Simulation summary

TlSrPOS3 (Pnma) was studied in r2SCAN meta-GGA, where its cell volume per atom equals 24.9 Å^3/atom.
SnCl3 (R-3) was studied in r2SCAN meta-GGA, where its cell volume per atom equals 31.1 Å^3/atom.
SrZnNF (No. 166) was studied in r2SCAN meta-GGA, where its cell volume per atom equals 14.5 Å^3/atom.
Within r2SCAN meta-GGA, InGa2Si3S3 (No. 12) is found to have a cell volume per atom of 22.9 Å^3/atom.
When LiF (Fm-3m) is measured, the volume is 8.17 Å³/atom (diffraction). Within r2SCAN+rVV10, lithium fluoride (LiF) (No. 136) is found to have a cell volume per atom of 10.2 Å^3/atom.
Within r2SCAN meta-GGA, Sr3Hf2(CN2)7 (C2221) is found to have a cell volume per atom of 16.2 Å^3/atom.
Zn4Al4Mo3O16 (No. 186) was studied in r2SCAN meta-GGA, where its cell volume per atom equals 10.3 Å^3/atom.
Measurements on SrAu3Ge (P4/nmm) find a volume of 21.61 Å³/atom (173 K, diffraction). Within r2SCAN meta-GGA, SrAu3Ge (No. 107) is found to have a cell volume per atom of 22.3 Å^3/atom.
ZrVSb (No. 139) was studied in r2SCAN meta-GGA, where its cell volume per atom equals 19.5 Å^3/atom.
When Hg3S2Cl2 (I213) is measured, the volume is 25.52 Å³/atom (diffraction). Within r2SCAN meta-GGA, corderoite (Hg3S2Cl2) is found to have a cell volume per atom of 26.5 Å^3/atom.
When SnSe2 (P-3m1) is measured, the volume is 25.64 Å³/atom (diffraction). Within HSE06+D3, SnSe2 (P42/nmc) is found to have a cell volume per atom of 28.0 Å^3/atom.
LiSc3O4 (Pm-3m) was studied in DFT (PBEsol), where its cell volume per atom equals 10.2 Å^3/atom.
ordered Si3I0.5Br0.5 (No. 11) (spin polarization neglected) was studied in r2SCAN+D4, where its cell volume per atom equals 24.4 Å^3/atom.
Within r2SCAN meta-GGA, Li2Cd2Zn (P4/m) is found to have a cell volume per atom of 17.0 Å^3/atom.
When HgAl2Se4 (I-4) is measured, the volume is 24.99 Å³/atom (diffraction). HgAl2Se4 (Fd-3m) was studied in r2SCAN+rVV10, where its cell volume per atom equals 22.8 Å^3/atom.
As measured, AgAlSe2 (I-42d) has a volume of 23.83 Å³/atom (diffraction). Within r2SCAN+rVV10, silver aluminum diselenide (AgAlSe2) (No. 115) is found to have a cell volume per atom of 24.2 Å^3/atom.
ThNiH4 (No. 216) was studied in r2SCAN meta-GGA, where its cell volume per atom equals 9.8 Å^3/atom.
In experiments on PoO2 (Fm-3m), the volume is 14.93 Å³/atom (diffraction). Within r2SCAN+D4, polonium(IV) oxide (PoO2) (No. 164) is found to have a cell volume per atom of 15.9 Å^3/atom.
Within r2SCAN meta-GGA, CaMg2Cu2 (No. 123) is found to have a cell volume per atom of 20.5 Å^3/atom.
KBeB3C2 (No. 19) was studied in r2SCAN+rVV10, where its cell volume per atom equals 10.2 Å^3/atom.
Within r2SCAN+rVV10, CsZrI3 (No. 194) is found to have a cell volume per atom of 39.3 Å^3/atom.
In the lab, TlCl (Pm-3m) shows a volume of 29.68 Å³/atom (diffraction). Within optB86b-vdW, thallous chloride (TlCl) (No. 63) is found to have a cell volume per atom of 30.0 Å^3/atom.
Within r2SCAN+rVV10, RbCuZnI6 (No. 3) is found to have a cell volume per atom of 40.2 Å^3/atom.
MgAuIn4 (No. 125) was studied in r2SCAN meta-GGA, where its cell volume per atom equals 23.1 Å^3/atom.
RbTaS3 (P63mc) was studied in r2SCAN+rVV10, where its cell volume per atom equals 25.8 Å^3/atom.
Within r2SCAN+rVV10, K2NaSbSe4 (I-42m) is found to have a cell volume per atom of 29.1 Å^3/atom.
FeRhIr4 (No. 47) was studied in r2SCAN meta-GGA, where its cell volume per atom equals 13.8 Å^3/atom.
Within r2SCAN+rVV10, NiSc6Cl10 (P-1) is found to have a cell volume per atom of 22.6 Å^3/atom.
Within r2SCAN meta-GGA, BiAlWO6 (No. 143) is found to have a cell volume per atom of 12.5 Å^3/atom.
Lu2ScIr3 (No. 123) was studied in r2SCAN meta-GGA, where its cell volume per atom equals 17.9 Å^3/atom.
LaYIr2H4 (Amm2) was studied in r2SCAN meta-GGA, where its cell volume per atom equals 13.1 Å^3/atom.
Within r2SCAN meta-GGA, LiOsP (No. 129) is found to have a cell volume per atom of 15.4 Å^3/atom.